First-principles data

Compound  Space group  Case  experiment  Theory  Result
orthorhombic HfBr₂I₂  Cmmm  -  -  rev-vdW-DF2  mean atomic volume 34.9 Å³/atom
monoclinic MnSn₂O₂Cl₂  C2/m  spins parallel  -  r2SCAN+rVV10  mean atomic volume 19.9 Å³/atom
triclinic CoMn₂TaO₆  P1  -  -  DFT-PBEsol  B0 146 GPa
Ni2In-type MnNiSi  -  -  MnNiSi (Pnma): saturation moment per atom = 0.8733 μB (saturation magnetization)  SOGGA11  net magnetization 0.83 μ_B/atom